LiTi3O6 [Cm], (201) surface; r2SCAN; surface energy 0.83 J/m2
monoclinic Al4TiO8 [C2/m]; HSE06; lattice thermal conductivity in HSE06 at 300 K in the best direction 30.69 W/(m K)
M'-type gadolinium orthotantalate; r2SCAN; volume 12.6 Å³/atom; vs measured: volume 12.61 Å³/atom (diffraction)
tetragonal Ag2CuAsS4 [I-4]; r2SCAN+rVV10; calculated band gap 0.58 eV
Na2VO3 [Pnma]; r2SCAN; density 3.31 g/cm³; energy above competing phases 29 meV/atom; cohesive energy 4.89 eV/atom
hexagonal ordered Sr0.5Ca0.5P [P-62m]; derived from AMSET without the carriers' screening of phonons (r2SCAN's bands fitted to HSE06's, with spin-orbit coupling), and from the phonons' Boltzmann equation (r2SCAN); peak figure of merit with electrons at 900 K for the lattice scaled from 300 K 0.696
rhombohedral ErSc(BO3)2 [R-3]; r2SCAN; volume 10.7 Å³/atom
orthorhombic CaLaGe2 [Amm2]; r2SCAN; width of the hyperbolic range of photon energy 0.00 eV; chroma C* 1; lightness L* 71; redness a* 1; yellowness b* 0.0; least plasma energy over polarisations 2.15 eV
orthorhombic Zr2Rh3Pd3(112) surface [Pmmm]; r2SCAN; surface energy 2.04 J/m2
orthorhombic Fe2Sc2S5 [Cmc2_1]; HSE06; calculated least direct gap 0.91 eV
tetragonal Ag6Zn7 [I4/mmm]; PBEsol; energy of formation -0.06 eV/atom
monoclinic Tl3IrCl6 [P2_1/c]; r2SCAN+rVV10; energy of formation -1.03 eV/atom
triclinic CaZrGeO5 [P-1]; r2SCAN with independent particles and HSE06's gap; Abbe number 44.0; spread of the onset of absorption between polarisations 0.62 eV; electronic permittivity by independent particles 3.43; limiting solar efficiency of a film 500 nm thick 0.0 %; absorption coefficient at 589 nm 0.00 per μm
pyrochlore Y2Mn2O7, temperature: 300, mass of: Y, mass: 22.2; Boltzmann equation in r2SCAN+U, with Y's mass set to 22.2 (remark: without scattering by spins); mean lattice thermal conductivity at 300 K by the Boltzmann equation in r2SCAN+U, with one element's mass changed 9.27 W/(m K); lattice thermal conductivity in its best direction at 300 K by the Boltzmann equation in r2SCAN+U, with one element's mass changed 9.27 W/(m K); lattice thermal conductivity in its worst direction at 300 K by the Boltzmann equation in r2SCAN+U, with one element's mass changed 9.27 W/(m K); ratio of the best direction's lattice thermal conductivity to the worst's at 300 K by the Boltzmann equation in r2SCAN+U, with one element's mass changed 1.00; mean lattice thermal conductivity with one isotope of each element at 300 K by the Boltzmann equation in r2SCAN+U, with one element's mass changed 9.28 W/(m K); lattice thermal conductivity along a at 300 K by the Boltzmann equation in r2SCAN+U, with one element's mass changed 9.27 W/(m K)
trigonal TaGeSi(10-11) surface [P3_212]; r2SCAN; surface energy 1.82 J/m2
triclinic Li2Mg2Ge5O13 [P-1], temperature: 300; Boltzmann equation in r2SCAN; mean lattice thermal conductivity in r2SCAN at 300 K 1.23 W/(m K); lattice thermal conductivity in its worst direction at 300 K by the Boltzmann equation in r2SCAN 0.90 W/(m K); ratio of the best direction's lattice thermal conductivity to the worst's at 300 K by the Boltzmann equation in r2SCAN 1.64; mean width of the phonons, as a share of their frequency, at 300 K by the Boltzmann equation in r2SCAN 7.30 %; share of the lattice thermal conductivity that is tunnelling between modes at 300 K by the Boltzmann equation in r2SCAN 62.00 %
tetragonal KNaLaTaO5(101) surface [P4/nmm]; r2SCAN; surface energy 0.64 J/m2
Li2Zn3F8 [C2/m]; r2SCAN; energy of formation -2.73 eV/atom
rhombohedral SnSe2 (stannic selenide) [R-3m]; r2SCAN+rVV10; shear modulus 18 GPa; Young's modulus 46 GPa
perovskite manganese metatitanate; r2SCAN+U; net moment 0.00 μB/atom
orthorhombic SrLu2S4 [Pnma]; r2SCAN+rVV10, without spin-orbit coupling, over all directions; mean electron mass 0.47 m_e
tetragonal KCuO [I4/mmm]; r2SCAN+U; shear modulus 15 GPa; Young's modulus 40 GPa
orthorhombic Sc2Zr3Ge4 [Pnma], gap: HSE06, wavelength: 365, period: 100, width: 30, height: 150; r2SCAN, with independent particles; film's refractive index n at 365 nm 2.75; film's extinction coefficient k at 365 nm 2.24
pyrite FeS2 [Pa-3]; r2SCAN+rVV10; shear modulus 149 GPa; Young's modulus 342 GPa; vs measured: shear modulus 132.5 GPa (pyrite), Young's modulus 299.9 GPa (pyrite)
Sc3ReO [R-3c]; r2SCAN; redness a* less yellowness b* 9.2
monoclinic Mg3SeS2 [Cc]; r2SCAN; lattice thermal conductivity along a at 300 K by the Boltzmann equation in r2SCAN 14.25 W/(m K); lattice thermal conductivity along b at 300 K by the Boltzmann equation in r2SCAN 12.07 W/(m K); lattice thermal conductivity along c at 300 K by the Boltzmann equation in r2SCAN 14.32 W/(m K); free path beyond which half of the heat is carried at 300 K by the Boltzmann equation in r2SCAN 104.3 nm; mean lattice thermal conductivity with one isotope of each element at 300 K by the Boltzmann equation in r2SCAN 14.06 W/(m K); share of the heat-carrying phonons' scattering that is by four-phonon collisions at 300 K by the Boltzmann equation in r2SCAN 8.3 %
orthorhombic Ba3CaGe3 [Cmcm]; r2SCAN; volume 33.6 Å³/atom
BiPdS [P213]; r2SCAN; net moment 0.00 μB/atom
orthorhombic CaPr2BeO5 [Pna2_1]; a fit to the RPA's screening (on r2SCAN's bands); inverse range of the screening 1.42 Å⁻¹
monoclinic Lu2ZrO5 [C2/c]; HSE06; calculated band gap 5.88 eV
CuAlSeS [Cc]; r2SCAN+rVV10; calculated least direct gap 1.89 eV
trigonal HfSe2 (hafnium(IV) selenide) [P-3m1]; HSE06+D3; calculated least direct gap 2.06 eV; calculated band gap with spin-orbit coupling 0.66 eV; density 7.86 g/cm³; energy above competing phases -169 meV/atom; vs measured: smallest direct gap 2.02 eV (1T, reflectivity), band gap 1.1 eV, density 7.46 g/cm³